DFT results

HgIn₄P₄S (R3m), (112̄0)-oriented surface
functional: r2SCAN
ionization energy: 5.55 eV

VSe₅ (P1̄), (021)-oriented surface
functional: r²SCAN+rVV10
surface energy γ: 0.20 J/m²

Ta₂Te (P4/nmm)
functional: r²SCAN+D4
exfoliation energy: 25.2 meV Å⁻²
non-dispersion part of the exfoliation energy: 10.0 meV Å⁻²

rocksalt ThGe
functional: r²SCAN+rVV10
magnetization M: 0.00 μB/atom

CuI₃ (P2/c)
functional: r²SCAN+rVV10
B0: 18 GPa

CdZn2O3 (Cmc21)
functional: HSE06
calculated Eg^dir: 1.88 eV

C49 HfSi2 (Cmcm), (021) surface
functional: RPBE
O adsorption energy (RPBE): -1.13 eV

Heusler Co2FeSn (Fm-3m), (110) surface, slab: large
functional: learned potential, on a structure that it relaxed and DFT didn't
ΔE_H* (MLFF energy and relaxation, not DFT-relaxed): -0.69 eV
ΔE_Cl* (MLFF energy and relaxation, not DFT-relaxed): -1.74 eV
hydrogen adsorption energy minus chlorine adsorption energy from a machine-learning force field (MLFF), on an MLFF-optimised structure not optimised by DFT: 1.05 eV

CdSbO₂F (P2₁/m)
functional: r²SCAN+rVV10
magnetization M: 0.00 μB/atom

Zr2CoCuSn2 (I-42d)
functional: r²SCAN+rVV10
calculated density: 7.84 g/cm3
formation energy with respect to competing phases: -67 meV/atom
cohesion energy: 5.22 eV per atom

defect chalcopyrite ZnAl₂Te₄
functional: r²SCAN+rVV10
volume per atom: 30.6 Å³/atom

MgFe2O4 (Imma)
functional: r²SCAN+U
modulus of rigidity (G): 83 GPa
Young's modulus E: 217 GPa
experiment: MgFe2O4 (alloy, Fd-3m): shear modulus 80.1 GPa (ultrasonics at 300 MPa)